tetragonal barium titanate [P4mm] by rigid-ion Morse (force field) (remark: doubtful) => volume 13 Å³/atom; vs expt.: volume 12.86 Å³/atom (diffraction)
tetragonal RbAgO [I4/mmm], -1.5% biaxial strain parallel to (100), zero out-of-plane strain by r2SCAN meta-GGA (remark: doubtful) => hole mass (harmonic mean over directions) 3.773 m_e
trigonal Pb₂Si₄CGe₅ [P3m1] by DFT (PBE) => density 5.439 g/cm³, mean distance to the nearest neighbour 2.380 Å, lattice constant a 3.777 Å, lattice constant c 22.29 Å, mean distance from the Pb site to its 4 nearest neighbours 2.953 Å
MoP [P-6m2], -0.8% biaxial strain in the (0001) plane by revPBE+SOC => density of states within about 0.2 eV of the Fermi level 0.388 states/eV per atom, mean Fermi velocity 6.249 10⁵ m/s
rhombohedral NaMg₂As₂ [R3̄m] by DFT-LDA => density of states within about 0.2 eV of the Fermi level 0.326 states/eV per atom
triclinic ordered Sc₀.₅In₀.₅N [P1̄] by DFT (PBE) => energy of formation -0.8 eV/atom
rhombohedral ordered In₀.₂Ga₀.₂Al₀.₆N [R3m] by PW91 (remark: doubtful: it includes the strain energy of another functional's geometry) => energy of formation -1.0 eV/atom
cubic Rb₂AgTiF₆ [Fm3̄m] by r2SCAN+rVV10 => net moment 0.1 μB/atom